Computed values

ZnNaAs (P4/nmm, tetragonal) (constrained to the NaZnSb lattice) was studied in PET-OMAD-S (machine-learned potential) (remark: without LO-TO splitting), where its top zone-centre optical mode equals 195 cm^-1. In the lab, SnO2 (P42/mnm) shows an electron mass of 0.3 m_e (density-of-states). SnO2 (Fddd) was studied in DFT (PBEsol), where its me* equals 0.37 m_0. Within PET-OMat-S (machine-learned potential), Ga₂In₅P₄As₃ (R3m, rhombohedral) (under biaxial strain of +1% in the (112̄0) plane) is found to have an E_strain of 1.953 meV atom⁻¹ and a mean in-plane normal stress in the tension-positive convention of 1.155 GPa. Experimentally, LaFeO3 (orthorhombic perovskite, Pnma) at ambient pressure has a saturation moment per atom of 0.0088 μB (single crystal, in a saturating field, weak ferromagnetic moment of canted antiferromagnet, bulk). lanthanum ferrite (R3̄c, rhombohedral) (external pressure of 4 GPa) was studied in DFT (PBEsol), where its magnetization M equals 0.55 μB/atom. Within PBE+D3, KRbAu2O4 (Amm2) (-3% biaxial strain in the (001) plane, other dimensions held) (remark: doubtful: it relaxed to a cell whose proportions differ from the given one's by over 8%) is found to have an E_strain of 13.89 meV atom⁻¹ and a mean in-plane normal stress in the tension-positive convention of -3.932 GPa. Within DFT (PBEsol), a sheet of niobium diselenide (under an in-plane biaxial strain of +3.6%) is found to have a density of states within about 0.2 eV of the Fermi energy of 0.944 states/eV per atom, an E_strain of 31.66 meV atom⁻¹ and an average in-plane stress σ2D (+ tensile, − compressive) of 3.989 N/m. Within revPBE, TiCoNi2Al4 (Pm) (remark: doubtful: it includes the strain energy of another functional's geometry) is found to have a formation energy of -0.28 eV/atom. Within DFT (PBE), WHfO₅ (Pmn2₁, orthorhombic) (remark: doubtful) is found to have a harmonic mean of the directional hole effective masses of 4.103 m_0. Within r²SCAN+D3(BJ), MoTiW₂Se₈ (Pmm2, orthorhombic) (+2% (010) biaxial strain, out-of-plane dimension fixed) is found to have a density of states within about 0.4 eV of the Fermi energy of 0.250 states/eV per atom, an E_strain of 10.64 meV atom⁻¹ and a mean in-plane normal stress in the tension-positive convention of 4.112 GPa. Within PBEsol+D3(BJ), AuCu2AsSe3S (Cm) (+3% uniaxial strain along [001]) is found to have a density of states within about 0.2 eV of the Fermi energy of 0.566 states/eV per atom. CuS (P63mc) was studied in rev-vdW-DF2, where its density of states within about 0.2 eV of the Fermi energy equals 0.788 states/eV per atom, its avg. Fermi velocity vF equals 4.273 10⁵ m/s and its energy difference ΔE with respect to the P63/mmc phase equals 31.93 meV atom⁻¹. Within SevenNet-l3i5 (machine-learned potential), CoRu₃Mo₂ (Cm, monoclinic) is found to have a shear modulus (VRH average) of 56.20 GPa, an isotropic Young's modulus in the Voigt–Reuss–Hill (VRH) scheme of 157.9 GPa, a polycrystalline Poisson's ratio ν (Hill average) of 0.405, a polycrystalline longitudinal elastic wave velocity vl of 5.690 km/s, a transverse sound velocity vt of the polycrystalline aggregate of 2.277 km/s and a Debye characteristic temperature from elastic data of 317.5 K. Within r2SCAN meta-GGA, chromium niobate (I4̄m2, tetragonal) (+1% (110) biaxial strain, out-of-plane dimension fixed) is found to have an average nearest-neighbor distance ⟨dNN⟩ of 1.987 Å, a shortest O nearest-neighbour distance of 1.977 Å and a longest center-to-vertex distance in the O coordination polyhedron of 2.013 Å. Within RPBE, Rb2SbBr6 (Fm-3m) (-1% biaxial strain in the (001) plane) is found to have a density of states within about 0.2 eV of the Fermi energy of 0.326 states/eV per atom. 3C-SiC (F-43m) (+1.5% biaxial strain in the (110) plane) was studied in r2SCAN meta-GGA, where its E_strain equals 8.239 meV atom⁻¹ and its mean in-plane normal stress in the tension-positive convention equals 8.406 GPa. Al₂Nb₃Ti₃C₄ (P3m1, trigonal) (under uniaxial strain of +1% in the [112̄0] direction) was studied in PET-MAD-S 1.6 (machine-learned potential), where its E_strain equals 1.200 meV atom⁻¹ and its axial stress under uniaxial loading (tensile positive) equals 2.970 GPa. ordered CdS₀.₇₅Te₀.₂₅ (P3m1, trigonal) (under biaxial strain of -2.4% in the (0001) plane) was studied in DFT (PBEsol) (remark: without LO-TO splitting), where its top zone-centre optical mode equals 300 cm^-1. GaInScN₃ (P3m1, trigonal) was studied in PET-OMAD-S (machine-learned potential), where its bulk elastic modulus equals 194 GPa. ordered BaAl₂As₀.₅P₁.₅ (P2₁, monoclinic) ([100] axis strained by -1.5%, remaining dimensions unchanged) was studied in DFT (PBE), where its computed energy gap equals 1.01 eV. Measurements on unstrained ScAlO3 (Pnma) find a volume of 9.30 Å³/atom (diffraction). Within DFT (PBEsol), scandium aluminate (R3m, rhombohedral) (under uniaxial strain of -2% in the [112̄0] direction) is found to have a V/N of 10.3 A^3/atom. V₂CO (R3̄m, rhombohedral) (external pressure of 1.5 GPa) was studied in DFT (PBEsol), where its length of lattice vector a equals 2.920 Å, its c lattice constant equals 14.56 Å, its density ρ equals 6.019 g/cc, its average nearest-neighbor distance ⟨dNN⟩ equals 2.030 Å, its shortest V nearest-neighbour distance equals 1.977 Å and its longest center-to-vertex distance in the V coordination polyhedron equals 2.188 Å. In experiments on ScCuS2 (P3m1), the smallest direct gap is 2.3 eV (optical absorption). ScCuS2 (P3m1) was studied in DFT (PBEsol), where its computed minimum vertical band gap equals 1.487 eV. Within DFT (PBE), SnW₂NbSi₅ (Cm, monoclinic) is found to have a computed energy gap of 0.00 eV. Within DFT (PBEsol), AlCuAgPt (Pmmm, orthorhombic) (under uniaxial strain of +1.6% in the [010] direction) is found to have a density of states within about 0.2 eV of the Fermi energy of 0.367 states/eV per atom, an avg. Fermi velocity vF of 7.134 10⁵ m/s, an E_strain of 0.360 meV atom⁻¹ and an axial stress under uniaxial loading (tensile positive) of 0.771 GPa.